Hg2ReO4(OH) (P-1)
functional: hybrid DFT (HSE06)
calculated minimum vertical gap between the valence and conduction bands: 3.50 eV

CoO(OH) (Cmc21), non-spin-polarized
functional: r2SCAN+U
calculated minimum vertical gap between the valence and conduction bands: 1.99 eV

Hg3PtO2Br2 (C2/c)
functional: hybrid DFT (HSE06)
calculated minimum vertical gap between the valence and conduction bands: 1.74 eV

La2MnCrO6 (P-1)
functional: hybrid DFT (HSE06)
calculated minimum vertical gap between the valence and conduction bands: 2.77 eV

HgGeF6 (R-3)
functional: hybrid DFT (HSE06)
calculated minimum vertical gap between the valence and conduction bands: 4.98 eV

SbB3S6 (P-1)
functional: hybrid DFT (HSE06)
calculated minimum vertical gap between the valence and conduction bands: 3.40 eV

YScSe3 (R3c)
functional: r2SCAN+rVV10
calculated minimum vertical gap between the valence and conduction bands: 1.91 eV

InSb2S4Cl (C2/m)
functional: DFT (PBE)
calculated minimum vertical gap between the valence and conduction bands: 1.61 eV
measured: band gap = 1.8 eV (UV-vis diffuse reflectance)

K2CaSi4 (R3m)
functional: hybrid DFT (HSE06)
calculated minimum vertical gap between the valence and conduction bands: 1.81 eV

antifluorite Na2Te
functional: hybrid DFT (HSE06)
calculated minimum vertical gap between the valence and conduction bands: 2.93 eV
calculated band gap in the presence of spin-orbit coupling: 2.67 eV

BeMnO3 (R-3c)
functional: r2SCAN+U
calculated minimum vertical gap between the valence and conduction bands: 1.77 eV

BaSi5PN9 (Cm)
functional: DFT (r2SCAN)
calculated minimum vertical gap between the valence and conduction bands: 4.68 eV

GdAgCuI5 (C2)
functional: DFT (r2SCAN)
calculated minimum vertical gap between the valence and conduction bands: 1.46 eV

KAg2PS4 (I-42m)
functional: hybrid DFT (HSE06)
calculated minimum vertical gap between the valence and conduction bands: 2.80 eV

Gd3FeO6 (Cmc21)
functional: DFT (PBE)
calculated minimum vertical gap between the valence and conduction bands: 2.11 eV

Rb2CuInCl6 (Cc), no spin
functional: HSEsol
calculated minimum vertical gap between the valence and conduction bands: 2.58 eV
calculated density: 3.56 g/cc